Calculated properties

When tetragonal thallium indium telluride [I4/mcm] is calculated with PBE, the bulk modulus is 20 GPa. In the lab, TlInTe2 (I4/mcm) shows a bulk modulus of 19.4 GPa (tetragonal TlSe-type (B37), powder, high-pressure synchrotron XRD).
When Ta4N4Se3S [I4mm] is calculated with PBEsol, the bulk modulus is 204 GPa.
When MgCa3Cl8 [C2/m] is calculated with PBE+D3(BJ), the bulk modulus is 18 GPa.
We ran PET-OMat-S+D3(BJ) (machine-learned potential) on ZnPbTe2 [P63mc] and found that its bulk modulus is 24 GPa.
When LiNa3H4 [Pm-3m] is calculated with PBE, the bulk modulus is 26 GPa.
When BiSb3Se4Te2 [Pm] is calculated with PET-OMAD-S+D3(BJ) (machine-learned potential), the bulk modulus is 48 GPa.
When TaCo2Al [P4/mmm] is calculated with PET-OMat-S (machine-learned potential), the bulk modulus is 191 GPa.
We ran MACE-MPA-0 (machine-learned potential) on Mo10TiTa [I4/mmm] and found that its bulk modulus is 285 GPa.